Sr3SbBO3 (P63/mmc) / G0W0 with spin-orbit coupling / computed band gap 3.58 eV
Na2AlSn(PO4)3 (Cc) / PBE0 / computed band gap 6.58 eV
tetragonal AlGaBeTe₄ (I4̄) / DD-RSH-CAM with spin-orbit coupling / computed band gap 1.69 eV
monoclinic MnBO₃ (C2/c) / hybrid DFT (HSE06) / computed band gap 2.58 eV
α-anhydrous zinc sulfate / hybrid DFT (HSE06) / computed band gap 6.24 eV
rhombohedral InCdPS (R3m) / hybrid DFT (HSE06) / computed band gap 1.53 eV
monoclinic Zn₂Pb₃O₈ (C2/m) / hybrid DFT (HSE06) / computed band gap 1.33 eV
orthorhombic Pt₃Y₂Ge₅ (Cmc2₁) / DFT (r2SCAN) / computed band gap 0.00 eV
tetragonal BeZnTe₂ (P4̄m2) / hybrid DFT (HSE06) / computed band gap 2.54 eV
tetragonal Cd₂AgBO₄ (I4̄2m) / hybrid DFT (HSE06) / computed band gap 1.39 eV
monoclinic TiMnCa₂O₆ (P2₁/c) / hybrid DFT (HSE06) / computed band gap 3.20 eV
AgIn5S8 (F-43m) / r2SCAN+rVV10 / computed band gap 0.47 eV; vs experiment: AgIn5S8 (alloy, Fd-3m): band gap 1.8 eV (optical absorption)